- Sr₂ScO₃Cl in P4/nmm: AM05 calculated direct gap Eg,dir 4.240 eV
- NaBeAs in P6̄m2: MN12-SX calculated direct gap Eg,dir 2.028 eV
- Ag₂Zn₂AlGaS₆ in P1: r2SCAN50 calculated direct gap Eg,dir 4.980 eV
- Ag₂Ga₂SeSTe₂ in C2, +1% biaxial (001) strain at constant perpendicular cell length: evGW0@r2SCAN calculated direct gap Eg,dir 1.376 eV
- ordered Mg₀.₂Cd₀.₈Te in I4̄m2, (001)-plane biaxial strain: -3%: HSE06 calculated direct gap Eg,dir 1.779 eV, strain energy 8.614 meV/atom, ⟨σ∥⟩ (tension positive) -1.344 GPa
- HgPbF₆ in R3̄, constrained to the HgSnF₆ lattice: r2SCAN calculated direct gap Eg,dir 1.874 eV
- Al₂S₃ (aluminium sulfide) in C2/m, -3% biaxial (001) strain at constant perpendicular cell length: GLLB-SC calculated direct gap Eg,dir 4.285 eV [observed: unstrained Al2S3 (α, P61): band gap 4.1 eV (300 K)]
- hydrogen bromide phase III in Cmc2₁: GW (G0W0 from PBE) calculated direct gap Eg,dir 7.498 eV
- InBPSb in R3m, -0.5% uniaxial deformation along [0001]: B1WC calculated direct gap Eg,dir 1.405 eV
- AcLuTe₃ in Cmcm: LDA (remark: doubtful: the gap is so narrow that the bands may be crossed or inverted) calculated direct gap Eg,dir 0.635 eV
- BeZnS₂ in P3m1, -2% uniaxial deformation along [11̄00]: HSE06 calculated direct gap Eg,dir 4.263 eV
- Lu₃AuO₆ in P1̄, constrained to the Lu₃CuO₆ lattice: HSE06 calculated direct gap Eg,dir 3.945 eV
- BaTiS3 in R-3c, on the lattice of BaHfS3: HSE06 calculated direct gap Eg,dir 0.840 eV [observed: unstrained BaTiS3 (quasi-1D hexagonal, P63cm): band gap 0.28 eV (optical absorption)]
- C (carbon) in Fd3̄m, applied [110]–[001] shear of +4.5%: PBEsol calculated direct gap Eg,dir 4.803 eV [observed: unstrained C (diamond, Fd-3m): smallest direct gap 7.12 eV (onset of direct absorption, natural diamond, optical absorption)]
- Ca₃SnF₂ in Cmcm: HSE06 calculated direct gap Eg,dir 1.488 eV
- Ba₃PCl₃ in Pm3̄m: HSE06 calculated direct gap Eg,dir 1.651 eV
- CsNa₂YCl₆ in R3: r2SCAN calculated direct gap Eg,dir 5.778 eV
- Cu₃TaS₂Te₂ in Cmm2, -3% uniaxial deformation along [010]: HSE06 calculated direct gap Eg,dir 2.285 eV
- ZnIn₂PbCl₆ in R3: HSE06 calculated direct gap Eg,dir 3.649 eV, reciprocal of the direction-averaged inverse hole effective mass 2.105 mₑ, C11 32.67 GPa, C12 28.40 GPa, C13 14.61 GPa, C33 16.47 GPa
- ordered InP₀.₆As₀.₄ in C2: HSE06 calculated direct gap Eg,dir 0.960 eV [observed: InP0.6As0.4 (alloy, F-43m): band gap 0.93 eV (film, 4 K, photoluminescence)]
- scheelite-type ScVO4 in I41/a: PBEsol calculated direct gap Eg,dir 2.349 eV [observed: ScVO4 (I41/amd): optical gap 3.49 eV (77 K, lowest band of the luminescence excitation spectrum)]
- Mg₄TaNbN₆ in Cm, (100)-plane biaxial strain: +1.6%: PBEsol calculated direct gap Eg,dir 2.915 eV
- Cd₃ZnSTe₃ in P3m1: HISS+SOC calculated direct gap Eg,dir 1.189 eV, reciprocal of the direction-averaged inverse hole effective mass 0.254 mₑ
- beta-beryllia: PBEsol0 calculated direct gap Eg,dir 9.736 eV [observed: BeO (P63mc): band gap 10.6 eV]
- In2Ga3P4As in R3m: HSE06 calculated direct gap Eg,dir 1.035 eV, reciprocal of the direction-averaged inverse hole effective mass 0.240 mₑ
- BaPb₂S₃ in P3̄m1: vdW-DF-cx calculated direct gap Eg,dir 1.226 eV
- MgGa₂SnN₄ in I4̄2m: HSE06 calculated direct gap Eg,dir 2.414 eV
- InNbO₄ (indium niobate) in C2/m: HSE03 calculated direct gap Eg,dir 5.346 eV
- Sr₃Bi₂ (tristrontium dibismuthide) in P3̄m1: HSE12s calculated direct gap Eg,dir 0.637 eV
- Li₂ZrI₆ in R3̄: r2SCAN+rVV10+SOC calculated direct gap Eg,dir 1.716 eV
- Li₆SbO₅I in F4̄3m: DD-r2SCANH calculated direct gap Eg,dir 5.344 eV
- TlSe-type In₀.₅Ga₀.₅Te: HSE06 calculated direct gap Eg,dir 0.206 eV